1. Hg2CdTe3 in C2, +2.4% biaxial strain in the (001) plane: PBE volume 34.9 Å³ per atom
2. ZrNb4C2N3 in R-3m, at 5 GPa: PBE volume 11.1 Å³ per atom
3. In in Fm-3m: PET-OMat-S (machine-learned potential) volume 27.5 Å³ per atom [measured: In (I4/mmm): volume = 26.02 Å³/atom (diffraction)]
4. CdMg<sub>5</sub>Te<sub>6</sub> in #5: MACE-MPA-0 (machine-learned potential) volume 27.7 Å³ per atom
5. VNbC<sub>2</sub> in #187, (0001)-plane biaxial strain: -1.5%: MACE-MPA-0 (machine-learned potential) volume 10.4 Å³ per atom
6. SnGeSi2O8 in C2: PBEsol volume 15.2 Å³ per atom
7. MnFe<sub>3</sub>Ni<sub>4</sub> in #10, (001)-plane biaxial strain: +1.5%: MEAM (force field) volume 11.8 Å³ per atom
8. SiSn in #225: r2SCAN volume 22.2 Å³ per atom
9. RuFe<sub>2</sub>Pt in #123: PBEsol (remark: not the ground state) volume 12.9 Å³ per atom
10. cubic PbHfO<sub>3</sub>, pressure: 3 GPa: PBE volume 14.0 Å³ per atom [measured: PbHfO3 (Pbam) at ambient pressure: volume = 13.97 Å³/atom (diffraction)]
11. MgZn<sub>3</sub>Te<sub>4</sub> in #8: PBE volume 30.8 Å³ per atom
12. ZrSnC2 in P-4m2: MACE-MPA-0 (machine-learned potential) volume 16.3 Å³ per atom
13. LiAlSn2P4 in I-4, at 3 GPa: PBE volume 22.4 Å³ per atom
14. Pb<sub>2</sub>ZrSnO<sub>6</sub> in #25: PBEsol volume 14.1 Å³ per atom
15. Ag<sub>2</sub>CuSn in #156: MACE-MPA-0 (machine-learned potential) volume 18.8 Å³ per atom
16. Ca<sub>3</sub>CTe in #221, uniaxially strained by -0.75% along [001]: PET-MAD-S 1.6 (machine-learned potential) volume 24.8 Å³ per atom
17. ZnHgI<sub>4</sub> in #115: r²SCAN+rVV10 volume 37.9 Å³ per atom
18. Cd2SeTe in P3m1: PBE+D3(BJ) volume 31.9 Å³ per atom
19. GdScO<sub>3</sub> in #62, uniaxially strained by -3% along [100]: rigid-ion Morse (force field) volume 12.6 Å³ per atom [measured: unstrained GdScO3 (Pnma): volume = 12.47 Å³/atom (diffraction)]
20. Li3N in P6/mmm, -0.5% biaxial strain in the (0001) plane: AM05 volume 11.3 Å³ per atom [measured: unstrained Li3N (P6/mmm): volume = 11.36 Å³/atom (diffraction)]
21. NaI in #225, uniaxially strained by -4.5% along [111]: PBE volume 34.2 Å³ per atom [measured: unstrained NaI (Fm-3m): volume = 33.90 Å³/atom (diffraction)]
22. Ru<sub>5</sub>Pt in #59, (001)-plane biaxial strain: +0.75%: PBEsol volume 13.7 Å³ per atom
23. HfTiO<sub>4</sub> in #119, uniaxially strained by +3% along [001]: MACE-MPA-0 (machine-learned potential) volume 13.2 Å³ per atom
24. HfSi<sub>5</sub>C<sub>5</sub>Sn in #156, pressure: 10 GPa: PET-OMat-S (machine-learned potential) volume 12.4 Å³ per atom
25. wurtzite AlSb, uniaxially strained by -0.75% along [0001]: r²SCAN+D3(BJ) volume 28.8 Å³ per atom [measured: unstrained AlSb (F-43m): volume = 28.86 Å³/atom (diffraction)]
26. Hf<sub>2</sub>Zr<sub>3</sub>Pb in #187: PET-OMat-S (machine-learned potential) volume 23.6 Å³ per atom
27. Al<sub>2</sub>AsP in #156, ordered, space group P3m1, 33% unlike pairs: PET-OMat-S (machine-learned potential) volume 22.2 Å³ per atom
28. SnSi<sub>4</sub>C<sub>5</sub> in #156: PBEsol volume 11.4 Å³ per atom
29. CaCd<sub>2</sub>ZnO<sub>4</sub> in #6: LDA volume 14.7 Å³ per atom
30. Li<sub>4</sub>Ag<sub>2</sub>ZnSi in #160: MACE-MPA-0 (machine-learned potential) volume 15.2 Å³ per atom
31. 6H-SiC in #186: PET-OMat-S (machine-learned potential) volume 10.5 Å³ per atom [measured: volume = 10.36 Å³/atom (6-layer polytype, diffraction)]
32. BaMnSb<sub>2</sub> in #139, pressure: 3 GPa: PBEsol volume 27.1 Å³ per atom [measured: BaMnSb2 (I4/mmm) at ambient pressure: volume = 31.22 Å³/atom (diffraction)]